formula  space group  case  method  remark  highest zone-center phonon [cm⁻¹]  observed
w-BN  P63mc  +1.5% biaxial strain in the (0001) plane  non-SCC DFTB (tight binding)  without LO-TO splitting  940  unstrained BN (hexagonal, AA' stacking, P63/mmc): highest zone-centre phonon = 1367 cm⁻¹ (infrared spectroscopy)